Computed values

crystal; space group; measured; theory; cell volume per atom [A^3/atom]
Bi4Sc2In6Ga4O21; Cm; -; r²SCAN; 14
monoclinic Tl₃Sc₃Te₂Se₄; C2/m, No. 12; -; r²SCAN; 28
LaLu3Te6; C2/m; -; HSE; 36
trigonal GeIr₃Te₂; P3̄m1, No. 164; -; r2SCAN+D4; 19
monoclinic AgNiCoPdO₄; P2/m, No. 10; -; r²SCAN; 11
Ba3Cu2O6; Cmmm; -; HSE06+D3; 16
orthorhombic V₂O₃; Pbcn, No. 60; V2O3 (R-3c): volume = 9.88 Å³/atom (diffraction); r²SCAN; 10
hexagonal CsMnH₃; P6₃/mmc, No. 194; -; r²SCAN; 18
cubic Li₂Cd₃Te₄; P4̄3m, No. 215; -; r2SCAN+rVV10; 31
TiTaC2; P42/mmc; -; r²SCAN; 11
Sr6ZrO8; Fm-3m; -; r²SCAN; 17
Re2RuB; Cmcm; -; r²SCAN; 12
trigonal Ga₈Ge₂As₈H₉Cl₈F; P3m1, No. 156; -; r2SCAN+rVV10; 21
Li8Ag4BiSb3; P-43m; -; r²SCAN; 18
Co4PtGa5; P4/m; -; r²SCAN; 12
monoclinic Cd₂V₂O₇; C2/m, No. 12; Cd2V2O7 (P-1): volume = 12.79 Å³/atom (296 K, diffraction); SCAN; 14
orthorhombic CoTe₂; Pnnm, No. 58; volume = 21.60 Å³/atom (diffraction); r²SCAN; 22
tetragonal PbLa₂ZnS₅; I4/mcm, No. 140; -; r²SCAN; 24
orthorhombic K₂HoF₅; Pnma, No. 62; -; r2SCAN0; 16
trigonal In₂SnTe₃; P3m1, No. 156; -; r2SCAN+rVV10; 35
orthorhombic LiZnNbO₄; Imma, No. 74; LiZnNbO4 (P4322): volume = 11.09 Å³/atom (diffraction); r2SCANh; 11
hexagonal Pa₃Tc₂CoSn₃; P6̄2m, No. 189; -; r²SCAN; 21
monoclinic AgCdBS₃; Cc, No. 9; -; r2SCAN+rVV10; 19
rhombohedral AgBiTeSe; R3m, No. 160; -; HSE06+D3; 25